Formula & Symmetry & Case & Theory & Result & expt. \\
\hline
Pt3Zn3Ge2 & Pm & -1.6% biaxial strain in the (001) plane & PBE & DOS near EF (about ±0.2 eV) 0.308 states/eV per atom & - \\
Sn2STe & - & sheet, +4% biaxial strain in its plane & PBEsol & E_vac − E_CBM 3.75 eV & - \\
SiGe & Pmma & -2% biaxial strain in the (100) plane & PET-OMAD-S (machine-learned potential) & strain energy Es 8.743 meV/atom; average in-plane stress (tensile positive) -3.269 GPa & - \\
cadmium(II) chloride (CdCl2) & R-3m & +0.75% uniaxial strain parallel to [1-100] & HSE06@PBE & calculated bandgap energy 4.70 eV & unstrained CdCl2 (R-3m): band gap 6.4 eV (single crystal, near-normal-incidence reflectance) \\
lithium bismuthate (LiBiO3) & R-3c & - & SevenNet-0+D3(BJ) (machine-learned potential) & bulk modulus 102 GPa & - \\
SnHfS4 & C2/m & - & SCAN & calculated minimum vertical band gap 0.812 eV & - \\
Zr3S & R-3c & - & PBEsol & ΔHf -0.83 eV atom⁻¹ & - \\
VHf & P-6m2 & - & MACE-MPA-0 (machine-learned potential) & atomic volume 18.0 Å³ per atom & - \\